First-principles data

When RbKNaSb (space group F-43m) is calculated with r2SCAN, the volume is 34.5 A^3/atom.
We ran r2SCAN on HgZn2SSe2 (space group I-4m2) and found that its volume is 23.7 A^3/atom.
When ordered Ba0.5Sr1.5Au2Sn (space group C2) is calculated with r2SCAN, the volume is 28.3 A^3/atom.
We ran r2SCAN on Bi3O4Cl (space group P4/mmm) and found that its volume is 17.5 A^3/atom. Measurements on Bi3O4Cl (C2/c) find a volume of 18.66 Å³/atom (293 K, diffraction).
When Pb3SeTe2 (space group C2/c) is calculated with r2SCAN, the volume is 33.1 A^3/atom.
When IrAsTe (space group P213) is calculated with MACE-MPA-0 (machine-learned potential), the volume is 20.5 A^3/atom.
When CsClF6 (space group R-3m) is calculated with r2SCAN, the volume is 17.5 A^3/atom.
We ran SevenNet-0 (machine-learned potential) on BaCaPb (space group P4/nmm) (remark: doubtful: it relaxed to a cell whose proportions differ from the given one's by over 8%) and found that its volume is 40.4 A^3/atom.
When Ba2Pd6GeAs (space group R-3m) is calculated with PBEsol, the volume is 21.2 A^3/atom.
We ran MACE-MPA-0 (machine-learned potential) on MgB4 (magnesium tetraboride) (space group Pnma) and found that its volume is 8.9 A^3/atom. Measurements on it find a volume of 9.04 Å³/atom (diffraction).
We ran HSE06 on Ca2LaAlN (space group Cmmm) and found that its volume is 24.7 A^3/atom.
When PbMn2I6 (space group C2/m) is calculated with rVV10, the volume is 37.1 A^3/atom.
When HoFe3BC (space group P63/mmc) is calculated with PET-OMat-S (machine-learned potential), the volume is 10.6 A^3/atom.
We ran r2SCAN+D3(BJ) on Al3GaTe2Se2 (space group Cm) and found that its volume is 27.8 A^3/atom.
When MnNi5 (space group Cmmm) is calculated with r2SCAN, the volume is 11.0 A^3/atom.
We ran PBEsol on YZnGa3 (space group I4mm) and found that its volume is 18.1 A^3/atom.
When In2PSb (space group Cm) is calculated with PET-OMat-S (machine-learned potential), the volume is 31.1 A^3/atom.
When Mg2NiCoSb2 (space group Ibam) is calculated with MACE-MPA-0 (machine-learned potential), the volume is 18.6 A^3/atom.
When Sr2TiPtO6 (space group I4/m) is calculated with r2SCAN, the volume is 12.1 A^3/atom.
We ran r2SCAN+D3(BJ) on Ti4SbN2S (space group P-6m2) and found that its volume is 13.1 A^3/atom.
We ran r2SCAN+D3(BJ) on La2Rh2Au (space group P4/mbm) and found that its volume is 21.8 A^3/atom.
When monoclinic lanthanum orthotantalate (space group P21/c) is calculated with PBEsol, the volume is 13.5 A^3/atom. Measurements on it find a volume of 13.59 Å³/atom (diffraction).
We ran MACE-MPA-0 (machine-learned potential) on Mg2SnSiP4 (space group I-4) and found that its volume is 23.2 A^3/atom.
When La2MnGaO6 (space group R-3) is calculated with r2SCAN, the volume is 11.9 A^3/atom.